GGA-PBEsol predicts that InAlO3 [R32, no. 155] (+1.6% biaxial strain in the (11-20) plane, other dimensions held) (remark: doubtful) has a hole mass (harmonic mean over directions) of 1.742 m_e.

GGA-PBEsol predicts that Hf3InN4 [Pm-3m, no. 221] has a volume of 11.9 Å³/atom.

GGA-PBEsol gives AgPO3 [Fd-3m, no. 227] a Poisson's ratio (Hill average) of 0.324, a longitudinal speed of sound in a polycrystal of 7.320 km/s, a transverse speed of sound in a polycrystal of 3.739 km/s and an elastic Debye temperature of 585.5 K.

revPBE predicts that Li4AsH [I41/a] (-0.75% uniaxial strain along [001]) has a theoretical smallest direct gap of 1.431 eV.

GGA-PBEsol gives rock-salt LiCl (+1.6% uniaxial strain along [001]) a static dielectric constant of 12.2. As measured, unstrained LiCl (Fm-3m) has a static permittivity of 11.95 (tabulated).

PET-MAD-S 1.6 (machine-learned potential) gives Hf2ZrTiN4 [Cm, no. 8] (+1.5% biaxial strain in the (001) plane) an energy relative to the unstrained cell of 7.131 meV/atom and a mean in-plane stress, positive in tension of 6.516 GPa.

PET-OMAD-S (machine-learned potential) gives SnWS4 [Imma] (+1% biaxial strain in the (001) plane) a volume of 22.4 Å³/atom.

GGA-PBE predicts that MgTe [F-43m] has a theoretical band gap of 2.46 eV. Measurements on it find a band gap of 3.5 eV (quoted in the Experimental column of Table 1).